Computed values

Compound; Space group; System; Theory; Remark; Calculated bandgap energy [eV]; lab value
rock-salt InN; Fm-3m; -; LDA (VWN); doubtful: so small a gap may close between the k-points; 0.0; InN (phase not stated): band gap = 0.7 eV (approximate, revised value)
antifluorite lithium telluride; Fm-3m; -; GGA-PBEsol; -; 2.3; -
rhombohedral AlYPAs; R3m; -; HSE06@PBE; -; 2.0; -
hexagonal GaInS2; P-6m2; in the InGaSe2 lattice; PBE0@PBE; -; 1.9; -
orthorhombic AlGaScN3; Imm2; -; RPBE; -; 1.7; -
KAgBr2; P-3m1; +0.75% biaxial strain in the (0001) plane; r2SCAN meta-GGA; -; 2.8; -
rhombohedral GeSi4C5; R3m; -; SCAN; -; 1.5; -
monoclinic tricalcium tungstate (Ca3WO6); P2_1/c; -0.8% (001) biaxial strain; GGA-PBE; -; 3.2; unstrained Ca3WO6 (P21/c): band gap = 3.6 eV (powder, diffuse reflectance)